At the MS-PBEl level, PbSn4 in No. 87 (remark: doubtful) shows a density of states within about 0.4 eV of the Fermi level of 0.453 states/eV per atom. According to r²SCAN, Au7V in No. 225 (in the VRh7 lattice) has a calculated band gap of 0.0 eV. At the vdW-DF-C09 level, S4ScZn3 in No. 65 shows a volume of 17 Å³/atom. According to HSE12s, Ge2Ir in No. 58 has a density of states within about 0.4 eV of the Fermi level of 0.302 states/eV per atom. According to r²SCAN, CaYPS in R3m has a lattice constant a of 4.035 Å, a lattice constant c of 19.90 Å, a density of 3.410 g/cm³ and a mean distance to the nearest neighbour of 2.824 Å. At the r²SCAN level, zinc-blende CdS in No. 216 (+2.25% shear deformation between [001] and [110]) shows a mean electronic relative permittivity of 5.501 and a long-wavelength refractive index (mean over directions) of 2.345. Measurements on unstrained CdS (hawleyite, F-43m) find a refractive index of 2.5 (at 589 nm). Measurements on unstrained CdS (zincblende, F-43m) find an electronic permittivity of 5.27. At the r²SCAN+rVV10 level, half-Heusler LuNiSb shows a volume of 20 Å³/atom. Measurements on it find a volume of 20.04 Å³/atom (diffraction). According to PET-OMat-S (machine-learned potential), Ga2Sc2AlN5 in R3m has a volume of 10 Å³/atom. At the r²SCAN level, MgYAu2Hg2 in P-3m1 (on the lattice of MgYAu2Zn2) shows a mean distance to the nearest neighbour of 2.729 Å and a mean distance from the Hg site to its 10 nearest neighbours of 2.939 Å. At the r²SCAN level, AgMgPt6 in No. 225 shows a formation energy of -0.3 eV/atom. According to WC, Al2FeSi in No. 194 has a density of states within about 0.2 eV of the Fermi level of 0.358 states/eV per atom. At the r²SCAN level, Ca2FeO6W in No. 225 shows a density of 5.803 g/cm³, a mean distance to the nearest neighbour of 2.092 Å, a lattice constant a of 7.808 Å and a mean distance from the Ca site to its 12 nearest neighbours of 2.761 Å. At the r²SCAN level, NiAs-type IrSn in No. 194 shows an elastic constant C13 of 135.3 GPa, an elastic constant C33 of 310.3 GPa, an elastic constant C44 of 106.7 GPa, a Poisson's ratio (Hill average) of 0.339, a longitudinal speed of sound in a polycrystal of 4.389 km/s and a transverse speed of sound in a polycrystal of 2.166 km/s. According to r²SCAN, CoRhTaZn in No. 119 (under 10 GPa) has a volume of 13 Å³/atom. According to GGA-PBEsol, BBiIn4P4 in No. 44 has a volume of 24 Å³/atom. At the DFT-LDA level, AlGaNP in No. 160 ((0001)-plane biaxial strain: +1%) shows an energy relative to the unstrained cell of 2.014 meV/atom and a mean in-plane stress, positive in tension of 2.220 GPa.